Simulation summary

beta-PbO, 2D sheet, 2 layers / PBE+D3(BJ) / E_vac − E_VBM 4.7 eV
fluorite-type BaCl2, (1 1 1) facet, 8.4 Å film / DFT-LDA / E_vac − E_VBM 7.3 eV
RbSrCO3F [P-6m2], (11-20) surface, 10.5 Å film / DFT (r2SCAN) / E_vac − E_VBM 5.5 eV
yttrium scandium nitride YSc2N3 [C2/m, no. 12], (0 1 0) facet, 4.9 Å film / DFT (r2SCAN) / E_vac − E_VBM 2.7 eV
3R-MoS2 [R3m], sheet, 3 layers / DFT-LDA (remark: doubtful) / E_vac − E_VBM 5.4 eV; vs experimental value: MoS2 (2H monolayer, P63/mmc): ionisation energy 6.02 eV (monolayer, UPS)
As2Se3, S(Se) (site 3 of 3) in a sheet, 1 in 18 / hybrid DFT (HSE06) / E_vac − E_VBM 5.6 eV
BAlNP [R3m, no. 160], (11-20) facet, 4.7 Å film / HSE06@PBE / E_vac − E_VBM 5.7 eV
BAs [P63/mmc], sheet, 3 layers / DFT-LDA / E_vac − E_VBM 5.1 eV
yttrium niobium oxide YNbO4 [P2_1, no. 4], (0 0 1) facet, 15.8 Å film / DFT (PBE) / E_vac − E_VBM 3.5 eV
scandium tantalum niobium oxide Sc2TaNbO8 [Immm, no. 71], (0 0 1) facet, 10.3 Å film / DFT (PBE) / E_vac − E_VBM 7.0 eV
wurtzite ZnO [P63mc], (10-10) surface, 8.4 Å film / DFT (PBE) / E_vac − E_VBM 5.7 eV; vs experimental value: ionisation energy 7.82 eV ((10-10) face)
CaMgC4 [Cm], (010) surface, 5.5 Å film / PBEsol+D3 / E_vac − E_VBM 5.9 eV